Computed values

Crystal & Space group & Case & Functional & Remark & Calculated E_gap [eV] & experiment \\
\hline
Fe2Ni3 & - & (001) thin film, about 13 Å thick ({110} on the underlying cubic axes), with Pt for the outermost Ni & GGA-PBEsol & - & 0.00 & - \\
monoclinic PtIr3Ge2Si2 & Pm & - & GGA-PBE & - & 0.00 & - \\
BaSrTi2O6 & Fm-3m & - & GGA-PBEsol & - & 1.75 & Ba0.5Sr0.5TiO3 (alloy, Pm-3m): optical gap = 3.96 eV (film) \\
orthorhombic WMoS4 & Pmma & - & HSE06@PBE & - & 1.25 & WMoS4 (alloy, P63/mmc): band gap = 1.4 eV (photoluminescence at ambient conditions) \\
alpha-gallium(III) oxide & - & - & GW (G₀W₀@PBE) & - & 4.51 & band gap = 5.1 eV (α, corundum) \\
rhombohedral AuZn & R-3m & - & WC & - & 0.00 & AuZn (CsCl type, Pm-3m): band gap = 0 eV (a metal, no gap) \\
wurtzite ZnO & P63mc & (10-10) surface, 8.4 Å film & HSE06@PBE & - & 2.68 & bulk ZnO (wurtzite, P63mc): band gap = 3.2 eV \\
GaS & R-3m & - & HSE06@PBE & doubtful: the step to a band edge, which was taken from another method's bands, may not hold here & 2.32 & GaS (3-layer polytype, R-3m): band gap = 2.55 eV (film, room-temperature photoluminescence) \\
Mg2AsI & R3m & - & GGA-PBEsol & - & 0.69 & - \\
GeSi5 & I-4m2 & (100) surface, 7.7 Å film, hydrogen-capped & WC & - & 1.08 & - \\
monoclinic Ge2SSe & P2_1/m & 2D form, 4 layers & HSE06@PBE & - & 1.64 & bulk Ge2SSe (alloy, Pnma): band gap = 1.38 eV (polarised absorption and photoreflectance) \\
triclinic Cd5HgSeTe5 & P1 & - & optB88-vdW & - & 0.23 & - \\
monoclinic In2GaAlSb4 & Cm & - & r²SCAN & - & 0.39 & - \\
tetragonal silicon dioxide (SiO2) & I-4 & (110) slab, 6.3 Å film & HSE06@PBE & - & 5.26 & bulk SiO2 (phase not stated): band gap = 9.0 eV (300 K) \\
r-BN & R3m & sheet, 2 layers & HSE06@PBE & - & 5.72 & BN (R3m): optical gap = 6.15 eV (film, 1 layer, 4 K, deep-UV reflectance contrast) \\
monoclinic indium monoselenide & - & 2D form, 4 layers & HSE06@PBE & - & 1.83 & InSe (R3m): band gap = 1.62 eV (nanostructure, 4 layers, 300 K, Photoluminescence) \\